1. SnCuO2 (P4mm), atomically thin sheet, 1 layer: PBE+D3(BJ) formation enthalpy -0.7 eV per atom
2. Co6PdPtSi8 (R3): SevenNet-0 (machine-learned potential) formation enthalpy -0.6 eV per atom
3. ordered In0.25Al0.25Ga0.5As0.75Sb0.25 (Cm): SevenNet-l3i5+D3(BJ) (machine-learned potential) formation enthalpy -0.2 eV per atom
4. AlI3O9 (P63): SevenNet-0+D3(BJ) (machine-learned potential) formation enthalpy -1.0 eV per atom
5. ZnSc2S4 thiospinel: DFT (r2SCAN) formation enthalpy -1.9 eV per atom
6. ZnAl2O4 spinel (Fd-3m): RPBE formation enthalpy -2.4 eV per atom [expt.: formation enthalpy = -2067 kJ/mol (cubic)]
7. Fe2Pt3Ni (P2/m): DFT-PBE formation enthalpy -0.2 eV per atom
8. ordered TaWGe0.5Si3.5 (Cm): MACE-MPA-0 (machine-learned potential) formation enthalpy -0.3 eV per atom
9. FeCoSi4 (R-3m): PET-OMat-S (machine-learned potential) formation enthalpy -0.3 eV per atom
10. CdInGaO4 (Imma): DFT-PBE formation enthalpy -1.5 eV per atom
11. ordered AlAs0.5P0.5 (P3m1): SevenNet-0+D3(BJ) (machine-learned potential) formation enthalpy -0.5 eV per atom
12. ordered Al0.5In0.5P0.25As0.75 (Amm2): DFT-PBEsol formation enthalpy -0.3 eV per atom
13. SnGe2SeTe2 (P3m1): DFT (LDA) formation enthalpy -0.2 eV per atom
14. ordered PbZr0.5Ti0.5O3 (Amm2): DFT (r2SCAN) formation enthalpy -2.7 eV per atom
15. FePTe3 (C2/m), sheet, 1 layer: optB88-vdW (remark: doubtful: it includes the strain energy of another functional's geometry) formation enthalpy 0.2 eV per atom
16. MgAl2O4 spinel (Fd-3m): DFT-PBEsol formation enthalpy -3.1 eV per atom [expt.: formation enthalpy = -2299.1 kJ/mol, or -3.4041 eV/atom (298.15 K, oxide melt solution calorimetry)]
17. InGaAlP3 (Cm): DFT (LDA) (remark: doubtful: it includes the strain energy of another functional's geometry) formation enthalpy -0.4 eV per atom
18. ScHf2ZrN (Cmcm): PET-OMat-S (machine-learned potential) formation enthalpy -0.7 eV per atom
19. SrAl2Si2 (P-3m1): PET-OMAD-S (machine-learned potential) formation enthalpy -0.3 eV per atom
20. ordered ZnS0.8Se0.2 (Cm): PET-OMAD-S (machine-learned potential) formation enthalpy -0.8 eV per atom
21. CdHg5Se3S3 (Pm): DFT (r2SCAN) (remark: doubtful: it includes the strain energy of another functional's geometry) formation enthalpy -0.3 eV per atom
22. marcasite-type RuSb2 (Pnnm): PET-OMAD-S (machine-learned potential) formation enthalpy -0.3 eV per atom [expt.: formation enthalpy = -50.4 kJ/mol, or -0.174 eV per atom (give or take 0.016, by direct synthesis calorimetry)]
23. ordered In0.4Ga0.2Al0.4Sb (Cm): DFT (LDA) (remark: doubtful: it includes the strain energy of another functional's geometry) formation enthalpy -0.1 eV per atom
24. ordered In0.8Ga0.2P0.2As0.8 (I-4m2): DFT-PBEsol formation enthalpy -0.2 eV per atom